DFT results

[DFT (PBE)] Pd₃Fe (C2/m, #12): calculated density = 10.59 g/cm^3, mean nearest-neighbour distance = 2.686 Å, unit-cell parameter a = 9.111 Å, unit-cell parameter b = 2.774 Å, lattice constant c = 4.753 Å, angle β between the conventional lattice vectors a and c = 101.7 degrees
[DFT (PBE)] Al₇InN₄P₄ (Cm, #8), +3% biaxial strain in the (010) plane: unit-cell parameter a = 11.92 Å, unit-cell parameter b = 6.908 Å, lattice constant c = 8.614 Å, calculated density = 3.080 g/cm^3, mean nearest-neighbour distance = 2.082 Å, minimum distance from P to its nearest neighbors = 2.343 Å
[MACE-MPA-0 (machine-learned potential)] hexagonal Mg₂Ni, +0.5% biaxial strain in the (11-20) plane: total energy per atom referenced to zero strain = 0.322 meV/atom, average in-plane stress (tensile positive) = 0.590 GPa
[DFT (PBEsol)] MgCu₃O₄ (P3m1, #156): calculated density = 5.115 g/cm^3, mean nearest-neighbour distance = 1.932 Å, unit-cell parameter a = 3.175 Å, lattice constant c = 10.37 Å, mean distance between the copper site and the 4 closest atoms = 1.944 Å
[AM05] ordered W₀.₄Mo₀.₆ (R3̄m, #166): density of states N(E) averaged over approximately EF ± 0.2 eV = 0.777 states/eV per atom
[r2SCAN meta-GGA] ordered Ta₁.₅Nb₁.₅Ge (R32, #155): density of states N(E) averaged over approximately EF ± 0.2 eV = 1.141 states/eV per atom
[PET-MAD-S 1.6+D3(BJ) (machine-learned potential)] TiO₂ (P4₂/nmc, #137), on the lattice of HfO2 (remark: without LO-TO splitting): highest Γ-point phonon frequency = 587 1/cm [expt.: unstrained TiO2 (rutile, P42/mnm): highest zone-centre phonon = 826 cm⁻¹ (Raman-active B2g mode)]
[DFT (PBE)] TeMo3O12 (Pm) (remark: doubtful: it includes the strain energy of another functional's geometry): E_form = -1.45 eV per atom
[r2SCAN meta-GGA] Sr2VO3F (P4/nmm): largest single-site spin moment (m_max) = 1.830 μB
[DFT (PBE)] HfZr2S6 (I4/mmm): E_form = -1.25 eV per atom
[PET-OMat-S (machine-learned potential)] ordered Hf₀.₇₅Zr₀.₂₅O₂ (P4̄m2, #115), -0.8% biaxial strain in the (110) plane: total energy per atom referenced to zero strain = 1.716 meV/atom, average in-plane stress (tensile positive) = -3.144 GPa
[r2SCAN meta-GGA] HfSe2 (Fm-3m): density of states N(E) averaged over approximately EF ± 0.2 eV = 0.229 states/eV per atom, average electron speed at the Fermi level = 4.693 10⁵ m/s
[DFT (PBE)] Sn₃STe₂ (P3̄m1, #164), +1% uniaxial strain along [0001]: lowest ω_opt(Γ) (< 0 if imaginary) = -61.78 1/cm
[DFT (PBE)] HAlO2, sheet, -1.2% uniaxial strain in its plane, at right angles to a shortest lattice vector: IP = 5.68 eV
[DFT (PBE)] ordered Cd₀.₅Zn₀.₅Te (P3m1, #156): direction-averaged hole mass mh (harmonic mean) = 0.173 m₀
[PET-OMAD-S (machine-learned potential)] ordered CuSe₀.₅Te₀.₅ (P6̄m2, #187), +1.6% uniaxial strain along [0001]: volume = 18.2 Å3/atom
[PBE+D2] ordered Na₀.₂₅Li₁.₇₅O (P4̄3m, #215) (remark: doubtful): direction-averaged hole mass mh (harmonic mean) = 1.597 m₀
[HSE06 hybrid DFT] Sr₃Zr₂SnO₉ (P4/mmm, #123): computed bandgap energy = 4.52 eV
[DFT (PBE)] Ba₃SrNb₂O₉ (P3̄m1, #164), +2.25% shear strain between [1-100] and [11-20]: mean nearest-neighbour distance = 2.173 Å, minimum distance from Ba to its nearest neighbors = 2.788 Å, longest Ba bond length in the first coordination shell = 3.032 Å
[DFT (PBEsol)] Ti₂Nb₂CN₃ (Pmmm, #47), -1% uniaxial strain along [010]: unit-cell parameter a = 3.061 Å, unit-cell parameter b = 4.269 Å, lattice constant c = 6.147 Å, calculated density = 6.936 g/cm^3, mean nearest-neighbour distance = 2.135 Å, minimum distance from C to its nearest neighbors = 2.135 Å
[rSCAN] IrPdNi₂Ge₄ (Pm, #6) (remark: doubtful: the average over energy may be far from the value at the Fermi level itself, and can even change the other way): density of states N(E) averaged over approximately EF ± 0.2 eV = 0.299 states/eV per atom
[r2SCAN meta-GGA] ordered W₀.₃₇₅Mo₀.₆₂₅N (P6̄m2, #187), at 10 GPa: density of states N(E) averaged over approximately EF ± 0.4 eV = 0.349 states/eV per atom
[EAM (force field)] orthorhombic TaNi₃, -3.6% uniaxial strain along [010]: total energy per atom referenced to zero strain = 15.81 meV/atom, longitudinal stress in uniaxial tension (+) or compression (−) = -12.29 GPa
[DFT (PBEsol)] karrooite (MgTi₂O₅) (Cmcm, #63), at 5 GPa: volume = 11.0 Å3/atom [expt.: MgTi2O5 (Cmcm) at ambient pressure: volume = 11.37 Å³/atom (diffraction)]
[LAK] IrCuAl3 (P3m1), on the lattice of NiCuAl3: computed bandgap energy = 0.00 eV
[rSCAN] ordered Ta₀.₅Nb₀.₅N (P3m1, #156), +2% uniaxial strain along [11-20]: density of states N(E) averaged over approximately EF ± 0.4 eV = 0.172 states/eV per atom, total energy per atom referenced to zero strain = 6.829 meV/atom, longitudinal stress in uniaxial tension (+) or compression (−) = 10.47 GPa
[DFT (PBEsol)] ScCu₃In₂O₆ (C2/m, #12), +1.5% uniaxial strain along [010], other dimensions held: mean nearest-neighbour distance = 1.911 Å, minimum distance from O to its nearest neighbors = 1.822 Å, longest O bond length in the first coordination shell = 1.831 Å
[PBE+D3(BJ)] ordered Ga₀.₆₂₅Al₀.₃₇₅Te (P3m1, #156): calculated density = 5.011 g/cm^3, mean nearest-neighbour distance = 2.573 Å, unit-cell parameter a = 4.070 Å, lattice constant c = 33.50 Å, mean distance between the tellurium site and the 3 closest atoms = 2.679 Å
[LAK] rock-salt YTe: volume = 30.5 Å3/atom [expt.: volume = 28.30 Å³/atom (diffraction)]
[r2SCAN+rVV10] GeZnO₂ (Pmc2₁, #26) (remark: doubtful): me* = 0.76 m₀
[DFT (PBEsol)] ordered Ta₀.₅Nb₀.₅W₂ (F4̄3m, #216): volume = 17.1 Å3/atom
[DFT (PBEsol)] Sn₆C₅ (C2/m, #12): E_form = 1.13 eV per atom